Computed values

r2SCAN-L gives Ge3 Si1 Sn4 [R3m, No. 160] (remark: doubtful: it includes the strain energy of another functional's geometry) an energy of formation of 0.11 eV/atom.
DFT-r2SCAN predicts that Cs2 F6 Ru1 [Fm-3m, No. 225] has a largest spin moment on one atom of 1.557 μB.
rMS-RPBEl gives Sn2GeC5 [Imm2] a density of states within about 0.4 eV of the Fermi level of 0.245 states/eV per atom.
rev-vdW-DF2 predicts that Mo4S3SeTe4 [P3m1] (-1.5% biaxial strain in the (0001) plane) has a volume of 21.1 Å³/atom.
HSE06+D3 predicts that C6H6N2O4S [Cc, No. 9] has a computed band gap of 3.93 eV.
PET-OMAD-S (machine-learned potential) predicts that P6 Sc8 Zr1 [R-3, No. 148] (pressurized to 1.5 GPa) has a volume of 19.6 Å³/atom.
DFT (LDA) gives Zn2PN3 [Cmc21] a computed smallest direct gap of 3.472 eV.
HSE12+SOC predicts that SrSnS3 [Cmcm] has a computed smallest direct gap of 1.482 eV and a hole mass (harmonic mean over directions) of 0.618 m_e.
DFT-PBEsol gives O7 Sc2 V2 [C2/m, No. 12] (spin-unpolarized) an energy relative to the ferromagnetic start of 211.6 meV per V atom.
MACE-MPA-0 (machine-learned potential) gives MnZn [P4/mmm] a volume of 13.6 Å³/atom. When MnZn (Pm-3m) is measured, the volume is 14.47 Å³/atom (diffraction).
PET-OMat-S (machine-learned potential) predicts that Ag3 Pt1 [Pm-3m, No. 221] (remark: without LO-TO splitting) has a top optical phonon of 172 cm-1.
DFT-PBEsol gives Ti3NbN [Pm-3m] a density of states within about 0.2 eV of the Fermi level of 0.577 states/eV per atom, a shear modulus (Hill average) of 85.71 GPa, a Young's modulus (Hill average) of 222.7 GPa, an elastic constant C11 of 272.2 GPa, an elastic constant C12 of 140.7 GPa and an elastic constant C44 of 102.3 GPa.
r2SCAN+D3(BJ) predicts that LuSe5 [Cmcm] (-3% biaxial strain in the (010) plane) has a volume of 25.4 Å³/atom.
mBJ gives ZnMg5Se4Te2 [P3m1] a hole mass (harmonic mean over directions) of 0.630 m_e.
DFT-PBEsol predicts that Cu1 Np1 O1 P1 [P4/nmm, No. 129] (ε_[001] = +2.4%, uniaxial) has a lattice constant a of 3.685 Å, a lattice constant c of 8.258 Å, a density of 10.29 g/cm³, a mean distance to the nearest neighbour of 2.312 Å, a shortest distance from O to its first shell of neighbours of 2.271 Å and a longest distance from O to its first shell of neighbours of 2.271 Å. Experimentally, unstrained Cu1 Np1 O1 P1 (P4/nmm) has a = 3.773 Å (single crystal, 100 K, single-crystal X-ray diffraction).
PBEsol+D3(BJ) predicts that Br1 Cs2 N3 [P4/mbm, No. 127] has an energy of formation of -1.08 eV/atom.
DFT (LDA) gives VMoP2 [P3m1] a density of states within about 0.4 eV of the Fermi level of 0.530 states/eV per atom.
DFT-r2SCAN gives F2 Nb1 O1 [P4/mmm, No. 123] an elastic constant C13 of 29.62 GPa, an elastic constant C33 of 552.5 GPa, an elastic constant C44 of 28.41 GPa, a Poisson's ratio (Hill average) of 0.329, a longitudinal speed of sound in a polycrystal of 7.562 km/s and a transverse speed of sound in a polycrystal of 3.816 km/s.
PET-MAD-S 1.6 (machine-learned potential) gives B3 Ga4 P7 [Imm2, No. 44] a shear modulus (Hill average) of 80.54 GPa, a Young's modulus (Hill average) of 194.0 GPa, a Poisson's ratio (Hill average) of 0.204, a Vickers hardness (empirical estimate) of 12.16 GPa, a longitudinal speed of sound in a polycrystal of 7.465 km/s and a transverse speed of sound in a polycrystal of 4.552 km/s.
mBEEF gives Ni2CoAl3 [P3m1] a net moment of 0.30 μB/atom.
MACE-MPA-0 (machine-learned potential) predicts that Cu3 P2 [P42/nmc, No. 137] has an energy of formation of 0.02 eV/atom.
PBEsol+SOC gives N5 O1 Ta6 [I4/mmm, No. 139] a density of states within about 0.4 eV of the Fermi level of 0.513 states/eV per atom.
r2SCAN+D3(BJ) predicts that MgAl2S4 [R-3m] has a mean electron mass of 0.47 m_e.
SevenNet-0 (machine-learned potential) gives Br4 Cl2 Ir1 K2 [I4/mmm, No. 139] a lowest optical phonon at the zone centre (negative if imaginary) of -34.55 cm⁻¹.
GFN1-xTB (tight binding) gives As1 Ga6 N1 P4 [P3m1, No. 156] (pressurized to 10 GPa) a volume of 19.0 Å³/atom.
DFT-HSE06 gives Co2 Fe9 Pt1 [P4/mmm, No. 123] a density of states within about 0.4 eV of the Fermi level of 0.307 states/eV per atom, a spin polarisation near the Fermi level of -29.31 % and a largest spin moment on one atom of 3.158 μB.
DFT-r2SCAN predicts that As3 Ti2 Y1 [I4/mmm, No. 139] has an energy of formation of -1.13 eV/atom.
DFT (LDA) gives Mo2 Nb1 O6 Ti1 [R3, No. 146] (with the lattice vectors of TiVMo2O6) a density of states within about 0.2 eV of the Fermi level of 0.740 states/eV per atom, a spin polarisation near the Fermi level of -4.05 % and a largest spin moment on one atom of 0.176 μB.
DFT-PBEsol gives Co2 Cu5 Ni5 [C2/m, No. 12] an energy of formation of 0.07 eV/atom.
DFT-r2SCAN predicts that Ag1 Mo2 O8 Sc1 [P-3m1, No. 164] has an energy of formation of -2.25 eV/atom.
SevenNet-0 (machine-learned potential) gives VCoNiSi3 [R3m] (+2.25% uniaxial strain along [1-100]) an energy relative to the unstrained cell of 2.724 meV/atom and a uniaxial stress, positive in tension of 2.978 GPa.
PET-MAD-S 1.6 (machine-learned potential) gives Pb2Cd3S4Se [R3m] a volume of 29.6 Å³/atom.